Computed values

tiemannite (mercury selenide) (-2% biaxial strain in the (110) plane) was studied in PBEsol+D3, where its volume equals 27.5 Å³/atom. Experiment gives unstrained HgSe (F-43m) a volume of 27.98 Å³/atom (diffraction). B19 WIr (space group Pmma) (-2.25% biaxial strain in the (010) plane, other dimensions held) was studied in r²SCAN, where its density of states within about 0.2 eV of the Fermi level equals 0.559 states/eV per atom, its mean Fermi velocity equals 6.282 10⁵ m/s, its energy relative to the unstrained cell equals 44.27 meV/atom and its mean in-plane stress, positive in tension equals -22.49 GPa.